Calculated properties

Compound	Space group	System	Theory	Remark	Result	experiment
LiN$_{2}$P	#122	-1% uniaxial strain along [100]	PBE	-	CBM effective mass 0.44 m₀	-
graphite (C)	P63/mmc	+1.2% biaxial strain in the (0001) plane	rev-vdW-DF2	-	cell length a 2.495 Å; cell parameter along the c axis 6.593 Å; density 2.245 g/cm^3; ⟨d$_{NN}$⟩ 1.440 Å; shortest C–neighbor distance in the first coordination shell 1.440 Å; longest center-to-vertex distance in the C coordination polyhedron 1.440 Å	unstrained C (hexagonal graphite, P63/mmc): a = 2.463, c = 6.712 Å (x-ray diffraction); unstrained C (hexagonal, P63/mmc): density = 2.25 g/cm³ (293 K)
AlN$_{2}$Sc	#123	+1.2% uniaxial strain along [110]	PBE	-	directionally averaged hole effective mass (harmonic mean) 0.292 m₀; total energy per atom referenced to zero strain 1.344 meV per atom; axial stress under uniaxial loading (tensile positive) 3.635 GPa	-
wurtzite ZnO	P63mc	+1.5% uniaxial strain along [0001]	PBEsol on HSE06 bands+SOC	-	isotropic average of the electron mobility at T = 300 K 312.8 cm2/V·s; μ$_{e}$ along the stress axis at 300 K 284.3 cm2/V·s; average μ$_{e}$ perpendicular to the stress direction at T = 300 K 327.1 cm2/V·s	unstrained ZnO (wurtzite, P63mc): electron mobility = 200 cm²/(V s) (bulk)
C$_{2}$HfSi	#156	+1% uniaxial strain along [1-100]	PBEsol	doubtful	c-axis κ$_{lat}$ at 300 K 28.61 W m⁻¹ K⁻¹	-
La2PSe	P4/mmm	-	PBEsol	-	near-Fermi-level density of states (DOS, window half-width ≈ 0.4 eV) 0.380 states/eV per atom; G$_{VRH}$ 44.35 GPa; aggregate Young's modulus Y (VRH) 112.2 GPa; highest Γ-point phonon frequency of the simulation cell 222.5 1/cm; ΔE$_{mix}$ vs. Fm$\bar{3}$m LaSe and Fm$\bar{3}$m LaP -46.96 meV per atom; ν$_{VRH}$ 0.265	-
zinc-blende ZnSe	F-43m	-	HSE06@PBE	-	calculated electronic band gap 2.37 eV	band gap = 2.82 eV
BV	#63	on the lattice of MoB	LDA (VWN)	-	near-Fermi-level density of states (DOS, window half-width ≈ 0.2 eV) 0.380 states/eV per atom; ⟨v$_{F}$⟩ 3.337 10⁵ m/s	-
Ga4SbAs3	P-43m	-	PBEsol	-	G$_{VRH}$ 38.91 GPa; aggregate Young's modulus Y (VRH) 97.05 GPa; highest Γ-point phonon frequency of the simulation cell 250.1 1/cm; ΔE$_{mix}$ vs. F$\bar{4}$3m GaSb and F$\bar{4}$3m GaAs 25.11 meV per atom; ν$_{VRH}$ 0.247; empirically estimated Vickers hardness 5.875 GPa	-
LiORb	#129	-	PET-OMAD-S (machine-learned potential)	doubtful: it relaxed to a cell whose proportions differ from the given one's by over 8%; without LO-TO splitting	highest-frequency Γ mode without LO–TO splitting 558 1/cm	-
GaInN$_{2}$	#166	-	PET-OMat-S (machine-learned potential)	-	volume per atom 11.4 Å3/atom	-
AgAl$_{3}$IrNi	#99	-	PBE	-	near-Fermi-level density of states (DOS, window half-width ≈ 0.2 eV) 0.264 states/eV per atom	-
CLu$_{3}$Pb	#221	on the lattice of Sc3PbC	LDA	without LO-TO splitting	highest-frequency Γ mode without LO–TO splitting 572 1/cm	-
AgAl$_{2}$Cu	#187	-	vdW-DF-C09	-	near-Fermi-level density of states (DOS, window half-width ≈ 0.2 eV) 0.256 states/eV per atom; ⟨v$_{F}$⟩ 8.590 10⁵ m/s	-
MoP$_{3}$TaV	#156	-	PBEsol	-	volume per atom 14.2 Å3/atom	-
HgZnSe2	R3m	-	PBEsol	-	G$_{VRH}$ 19.17 GPa; aggregate Young's modulus Y (VRH) 51.64 GPa; elastic modulus C$_{11}$ 83.23 GPa; elastic modulus C$_{12}$ 40.95 GPa; elastic modulus C$_{13}$ 39.82 GPa; elastic modulus C$_{33}$ 100.5 GPa	-